DFT results

When RbCs3BrICl2 in P4/mmm is calculated with GGA-PBEsol, the computed smallest direct gap is 4.122 eV.
When Ge₂ZrTiO₆ in I4mm (external pressure of 5 GPa) is calculated with GGA-PBEsol, the volume is 12.4 Å³/atom.
We ran PET-MAD-S 1.6 (machine-learned potential) on TiWSi₄ in F222 and found that its bulk modulus is 172 GPa.
We ran r²SCAN on MgZn₅O₆ in P3m1 and found that its energy of formation is -1.84 eV/atom.
We ran PBE+D3(BJ) on InBPSb in R3m (external pressure of 6 GPa) and found that its lowest optical phonon at the zone centre (negative if imaginary) is 58.54 cm⁻¹.
When phosphorus (P) in Cmce (+2.4% (010) biaxial strain) is calculated with r2SCAN+D3(BJ), the energy relative to the unstrained cell is 10.99 meV/atom and the mean in-plane stress, positive in tension is 3.786 GPa.
When AuCu₅Sn₆ in C2/m is calculated with GGA-PBEsol, the volume is 19.1 Å³/atom.
We ran rVV10 on Hf₃Co₃GeSi₂ in P-62m (at the lattice parameters of Ti₃Co₃GeSi₂) and found that its computed band gap is 0.00 eV.
When potassium niobate (KNbO₃) in Pm-3m (+2% (001) biaxial strain) is calculated with HSE06@PBE, the computed band gap is 3.31 eV.
When CrVAs₂Cl₂ in P-6m2 (-1% strain applied along the [11-20] axis) is calculated with LDA (remark: doubtful), the density of states within about 0.4 eV of the Fermi level is 0.643 states/eV per atom.
When SnSiO4 in Cmmm (on the lattice of TiSiO4) is calculated with GW (G0W0 from PBE), the computed smallest direct gap is 5.458 eV.
When Lu₄PdGe₈ in Pmm2 (external pressure of 2.5 GPa) is calculated with LDA, the volume is 18.2 Å³/atom.
When BiAlSb₂Te₆ in R3m ((0001) plane strained biaxially by +2.4%, remaining dimensions unchanged) is calculated with r2SCAN+D3(BJ), the energy relative to the unstrained cell is 10.13 meV/atom and the mean in-plane stress, positive in tension is 2.057 GPa.
We ran GGA-PBEsol on Li2CO3 in C2/m and found that its volume is 8.9 Å³/atom. Measurements on Li2CO3 (C2/c) find a volume of 9.74 Å³/atom (diffraction).
When rock-salt SiC in Fm-3m is calculated with GFN1-xTB (tight binding), the energy relative to the R3m structure is 831.5 meV/atom.
We ran GGA-PBE on LiCuO in I4/mmm (+3.38% shear strain between [110] and [001]) and found that its mean distance to the nearest neighbour is 1.898 Å, its shortest distance from Cu to its first shell of neighbours is 1.864 Å and its longest distance from Cu to its first shell of neighbours is 1.864 Å.
When Tb₁₀Mn₆In₃Al in R3 is calculated with GGA-PBE, the volume is 24.2 Å³/atom.
When TiCu₂Al in P4/mmm is calculated with RPBE, the density of states within about 0.2 eV of the Fermi level is 0.902 states/eV per atom and the mean Fermi velocity is 3.270 10⁵ m/s.
We ran HSE06@PBE on Ga₂AlP₂As in P3m1 ((0001) plane strained biaxially by -3.6%, remaining dimensions unchanged) and found that its computed band gap is 1.63 eV.
When ordered Ta₁.₅Nb₁.₅Ge in R32 is calculated with PET-OMAD-S (machine-learned potential) (remark: without LO-TO splitting), the top optical phonon is 245 cm-1.
When α-magnesium chloride in R-3m (external pressure of 1 GPa) is calculated with LDA, the volume is 20.1 Å³/atom. In experiments on MgCl2 (R-3m) at ambient pressure, the volume is 21.88 Å³/atom (diffraction).
When dhcp cobalt is calculated with GGA-PBEsol, the density is 9.454 g/cm³, the mean distance to the nearest neighbour is 2.441 Å, the lattice constant a is 2.452 Å, the lattice constant c is 7.953 Å and the mean distance from the Co site to its 12 nearest neighbours is 2.446 Å. Experiment gives Co (hexagonal, P63/mmc) a density of 8.8 g/cm³ (293 K).
We ran GGA-PBEsol on Co₄GaGe₃ in R3 (-2% (11-20) biaxial strain) and found that its computed band gap is 0.00 eV.
When Ba2BiTaO6 in Pmm2 is calculated with r2SCAN+rVV10, the density is 7.298 g/cm³, the mean distance to the nearest neighbour is 2.130 Å, the lattice constant a is 4.087 Å, the lattice constant b is 8.025 Å, the lattice constant c is 5.277 Å and the mean distance from the Ba site to its 6 nearest neighbours is 2.802 Å.